First-principles data

Co₂CrMnZr₂ (space group Cmcm) was studied in r²SCAN (remark: doubtful: it relaxed to a cell whose proportions differ from the given one's by over 8%), where its average volume per atom equals 15 Å³ per atom.

Measurements on LaSb (Fm-3m) find a volume of 34.35 Å³/atom (diffraction). Within r²SCAN, CsCl-type LaSb (space group Pm-3m) is found to have an average volume per atom of 31 Å³ per atom.

Within GGA-PBEsol, Hf₃MgN₄ (space group I4/mmm) (ε_[001] = +1.5%, uniaxial) is found to have an average volume per atom of 11 Å³ per atom.

Within HSE06, Fe4CoNi15 (space group P4/mmm) (at 6 GPa) is found to have an average volume per atom of 11 Å³ per atom.

Within PET-OMAD-S (machine-learned potential), LuMg₆Y (space group P4/mmm) is found to have an average volume per atom of 24 Å³ per atom.

Experimentally, CdS (F-43m) has a volume of 24.81 Å³/atom (diffraction). Within r2SCAN+D3(BJ), CdS (space group R3̄m) is found to have an average volume per atom of 24 Å³ per atom.

Within HSE06+D3(BJ), C₇H₄Br₂S (space group P2₁/m) is found to have an average volume per atom of 14 Å³ per atom.

Within HSE06+D3, AlS (space group P-3m1) is found to have an average volume per atom of 22 Å³ per atom.

AsF₅Fr₂O (space group I4mm) was studied in GGA-PBEsol (remark: doubtful: the cell isn't fully relaxed), where its average volume per atom equals 21 Å³ per atom.

Within r²SCAN, Mo2PdNiSi2 (space group F-43m) is found to have an average volume per atom of 16 Å³ per atom.

C5H5N3Te (space group P-1) was studied in HSE06+D3, where its average volume per atom equals 13 Å³ per atom.

ordered GaTe₀.₅Se₀.₅ (space group P3̄m1) was studied in r2SCAN+D3(BJ), where its average volume per atom equals 27 Å³ per atom.

Au₄Ti (space group I4/m) ((001)-plane biaxial strain: +2%) was studied in HSE06, where its average volume per atom equals 17 Å³ per atom.

AsTiV (space group P6̄2m) was studied in r²SCAN, where its average volume per atom equals 15 Å³ per atom.

LiO₆PbTi₂ (space group C2/c) was studied in MACE-MPA-0 (machine-learned potential), where its average volume per atom equals 14 Å³ per atom.

C₃Zr₄ (space group R3̄m) was studied in r²SCAN, where its average volume per atom equals 15 Å³ per atom.